Computed values

At the r²SCAN with HSE06 band edges level, a Pb-for-Bi substitution in AgBi3O2(PO4)2 in No. 1 (site 1a at 0.18 0.59 0.07, in equilibrium with the phases into which the crystal would decompose) (remark: further charges may be stable) shows a formation energy (charge 0, Fermi level at VBM) of 1.15 eV and a formation energy (charge -1, Fermi level at VBM) of 2.27 eV.

According to DFT-HSE06, a Zr-for-Si substitution complexed with a F interstitial defect in α-quartz silicon(IV) oxide in No. 154 (remark: Zr_Si–F_i can rearrange into a lower defect; F_i can rearrange into a lower defect) has an E_bind (isolated defects minus complex) for (Zr_Si-F_i)⁰ formed from Zr_Si⁰ + F_i⁰ of 0.81 eV and an E_bind (isolated defects minus complex) for (Zr_Si-F_i)¹⁻ formed from Zr_Si⁰ + F_i¹⁻ of 0.92 eV.

According to r²SCAN+U, a neutral Ag vacancy in Ag2CoScF7 in No. 74 (site 4c at 0.25 0.25 0.25, Ag-rich) (remark: Another defect let the crystal relax to a form that is 3 meV per atom lower, so the crystal is unstable at 0 K, and these numbers are for the undistorted form) has a defect formation enthalpy ΔH_f of 0.48 eV.

According to r²SCAN+U, CaFeSi2O6 in C2/c has a cell volume per atom of 11.3 A^3/atom. Experimentally, it has a volume of 11.25 Å³/atom (diffraction).